Computed values

GGA-PBEsol predicts that BaAl2TiO6 (P4/mmm) has a calculated density of 5.452 g/cc, a mean NN distance of 1.979 Å, a cell parameter a of 3.719 Å, a cell parameter along the c axis of 7.378 Å and an average nearest-neighbor distance at the 12-coordinate Ti site of 2.490 Å. PET-MAD-S 1.6 (machine-learned potential) predicts that AgInTe$_{2}$ (R3m) has a heat of formation of -0.32 eV per atom. In the lab, AgInTe2 (I-42d) shows a formation enthalpy of -115.1 kJ/mol (powder, 298 K, solid-state EMF at 420-489 K). MACE-MPA-0 (machine-learned potential) gives CdFe$_{2}$O$_{4}$ (I4$_{1}$/amd) ((001) biaxial strain, ε = -2%) a V/N of 12.2 Å³ per atom. GGA-PBEsol gives LiPdGa2 (Fm-3m) (at 5 GPa) a V/N of 13.5 Å³ per atom. Experimentally, LiPdGa2 (Fm-3m) at ambient pressure has a volume of 13.87 Å³/atom (diffraction). DFT-LDA predicts that CdSn$_{3}$O$_{4}$ (P4mm) has a directional harmonic mean hole mass ⟨1/m$_{h}$*⟩⁻¹ of 0.943 m_0. PBE+D3(BJ) gives NbWS$_{4}$ (Cm) (under +3.6% shear between [001] and [010]) a mean NN distance of 2.411 Å, a smallest first-neighbour distance of sulfur of 2.406 Å and a maximum first-shell bond length around sulfur of 2.464 Å. GGA-PBEsol predicts that SrBiO$_{2}$I (Cmcm) (-1% uniaxial deformation along [100]) has an average electron effective mass of 0.53 m_0. r²SCAN gives Zn2SiO4 (I-42d) (-1.5% biaxial strain in the (001) plane) an elastic strain energy of 2.181 meV atom⁻¹ and a mean in-plane stress σ$_{∥}$ (positive = tensile) of -1.945 GPa. PET-MAD-S 1.6 (machine-learned potential) gives ordered In$_{1.5}$Al$_{0.5}$NSb (Pmm2) a V/N of 22.0 Å³ per atom. GGA-PBE gives HfZrSnO6 (P3m1) a directional harmonic mean hole mass ⟨1/m$_{h}$*⟩⁻¹ of 0.997 m_0. r²SCAN+D3(BJ)-ATM predicts that ordered InSe$_{0.5}$S$_{0.5}$ (P-3m1) (P3m1-type order, 0% pairs of dissimilar atoms) has a calculated VBM–CBM gap of 1.06 eV. PW91 predicts that Nb2CSi (Pmmn) (at 8 GPa) has an electronic DOS in a window of about ±0.2 eV centered on the Fermi energy of 0.539 states/eV per atom. rev-vdW-DF2 gives GeBi$_{4}$Te$_{7}$ (P-3m1) (at a pressure of 4 GPa) a cell parameter a of 4.278 Å, a cell parameter along the c axis of 23.19 Å, a calculated density of 8.141 g/cc, a mean NN distance of 3.028 Å, a smallest first-neighbour distance of germanium of 2.946 Å and a maximum first-shell bond length around germanium of 2.946 Å. Experimentally, GeBi4Te7 (P-3m1) at ambient pressure has a = 4.353, c = 23.939 Å (300 K, powder XRD). Experimentally, GeBi4Te7 (trigonal, P-3m1) at ambient pressure has a density of 7.638 g/cm³ (calculated from lattice parameters). GGA-PBE gives Ag3SI (Pm-3m) a heat of formation of -0.08 eV per atom. r²SCANh predicts that ScInSiGeO$_{7}$ (P1) has a calculated VBM–CBM gap of 4.93 eV. r²SCAN gives CoTi (Pm-3m) (at a pressure of 6 GPa) a calculated VBM–CBM gap of 0.00 eV. When CoTi (Pm-3m) at ambient pressure is measured, the band gap is 0 eV (a metal, no gap).